Computed values

Formula & Space group & Case & experiment & Theory & Remark & Result \\
\hline
Si2CGe & P3m1 & - & - & PET-OMAD-S (machine-learned potential) & - & atomic volume 15.0 Å3/atom \\
Ru4GeSi3 & R3 & - & - & r2SCAN+rVV10 & - & calculated smallest direct gap 0.367 eV \\
Ba$_{3}$Zr$_{2}$O$_{7}$ & #139 & - & - & PBE & doubtful: it includes the strain energy of another functional's geometry & formation energy -3.15 eV/atom \\
BaZrS3 & P63/mmc & on the lattice of BaZrSe3 & unstrained BaZrS3 (distorted perovskite, Pnma): band gap = 1.83 eV (powder, diffuse reflectance and transmittance) & PBE & doubtful: the gap is so narrow that the bands may be crossed or inverted & calculated bandgap 0.11 eV \\
YScAlN$_{3}$ & #156 & - & - & r²SCAN & - & calculated bandgap 0.78 eV \\
Cr$_{2}$CGe MAX phase & - & - & - & r²SCAN & - & formation energy 0.06 eV/atom \\
ordered TaWGe$_{0.5}$Si$_{3.5}$ & #44 & - & - & LDA & - & density of states within about 0.4 eV of the Fermi energy 0.260 states/eV per atom \\
FeCo$_{2}$NiB$_{2}$ & #8 & - & - & PBEsol & - & cell length a 6.928 Å; unit cell dimension b 4.173 Å; c-axis lattice parameter 4.938 Å; mass per unit volume 8.287 g/cm3; ⟨d$_{NN}$⟩ 2.101 Å; angle between the a and c axes of the conventional cell 134.5 degrees \\
TaCoCuAl & #99 & - & - & PBE & - & lowest ω$_{opt}$(Γ) (< 0 if imaginary) 129.8 cm⁻¹ \\
δ-WN & - & +3% equibiaxial strain in (0001), other strain components zero & - & r²SCAN & - & ⟨v$_{F}$⟩ 6.771 10⁵ m/s \\
HfTiSi4 & Amm2 & +3.6% shear strain between [010] and [100] & - & PBE & - & density of states within about 0.2 eV of the Fermi energy 0.248 states/eV per atom; energy relative to the unstrained structure 8.052 meV per atom; σ$_{shear}$ 4.639 GPa \\
YSc$_{6}$N$_{7}$ & #166 & -1.5% equibiaxial strain in (0001), other strain components zero & - & PBEsol & - & calculated bandgap 0.00 eV \\